Computed values

Compound  Space group  System  measured  Functional  Remark  Result
ordered BaZr0.5Ti0.5O3  P4/mmm, No. 123  -  BaZr0.5Ti0.5O3 (alloy, Pm-3m): band gap = 3.3 eV (diffuse reflectance)  DFT-PBEsol  -  calculated band gap 1.84 eV
PtAu  P-6m2  -  -  DFT-r2SCAN  -  density of states within about 0.2 eV of the Fermi level 0.467 states/eV per atom; mean Fermi velocity 7.929 10⁵ m/s; shear modulus (Hill average) 47.78 GPa; Young's modulus (Hill average) 133.1 GPa; energy relative to the CuPt type structure 24.85 meV/atom; Poisson's ratio (Hill average) 0.393
WMo3Se8  Pmm2  +0.75% biaxial strain in the (010) plane  -  GFN1-xTB (tight binding)  doubtful: it relaxed to a cell whose proportions differ from the given one's by over 8%  mean electron mass 1.03 electron masses
ordered Cd0.5Zn0.5In2O4  F-43m, No. 216  -  -  DFT-PBE  doubtful  hole mass (harmonic mean over directions) 3.734 m_e
ordered Sn0.5Ge0.5  R-3m, No. 166  ε_biax = +3% in the (0001) plane  -  PET-MAD-S 1.6 (machine-learned potential)  -  energy relative to the unstrained cell 13.28 meV/atom; mean in-plane stress, positive in tension 2.409 GPa
LuBiAl2O6  Fm-3m, No. 225  -  -  PBE0@PBE  -  calculated band gap 4.65 eV
AuCu3-type YIn3  -  -  -  DFT-r2SCAN  without LO-TO splitting  top optical phonon 164 cm⁻¹
ordered HgS0.5Se0.25Te0.25  P3m1, No. 156  -  -  DFT-PBE  without LO-TO splitting  top optical phonon 246 cm⁻¹
Mg3CdZn2O6  Cm, No. 8  ε_biax = +1% in the (001) plane  -  DFT-PBEsol  -  volume 12.8 Å³ per atom
KFe2BiAs  I4mm, No. 107  ε_biax = +1.5% in the (100) plane  -  MACE-MPA-0 (machine-learned potential)  -  energy relative to the unstrained cell 0.242 meV/atom; mean in-plane stress, positive in tension 0.168 GPa
ScCoO3  P4mm, No. 99  at 3 GPa  -  TPSS  doubtful  spin polarisation near the Fermi level -67.06 %
LiCaTiH6  F-43m, No. 216  using the LiSrTiH6 cell parameters  -  DFT-HSE06  -  net moment 0.11 μB per atom
ordered In0.25Ga0.75S  P3m1, No. 156  -  -  r2SCAN+D3(BJ)  -  energy of formation -0.78 eV per atom
WSiO4  F-43m, No. 216  -  -  MACE-MPA-0 (machine-learned potential)  without LO-TO splitting  top optical phonon 1014 cm⁻¹
Ir2NiCuAl4  Cmmm, No. 65  -1.2% [010] uniaxial strain  -  DFT-PBE  -  calculated band gap 0.00 eV
β-Si3N4  -  at 20 GPa  -  DFT-PBEsol  -  change in volume -6.962 %